Formula	Symmetry	Case	Functional	Result	lab value
Ag2NiSn	Pmm2	-	RPBE	density of states within about 0.2 eV of the Fermi energy 0.568 states/eV per atom	-
A-Gd2O3	-	-	GGA-PBE	largest on-site spin moment 6.882 μ_B	-
La2TiScO6	P4/mmm, No. 123	in the La2TiFeO6 lattice	GGA-PBEsol	⟨dNN⟩ 2.069 angstrom; ⟨dNN⟩ (Sc site, 6-fold coordination) 1.942 angstrom	-
Co	Fm-3m, No. 225	opposite spins on successive (001) layers	PW91	mean atomic volume 10.3 Å³ per atom	Co (Fm-3m): volume = 11.13 Å³/atom (diffraction)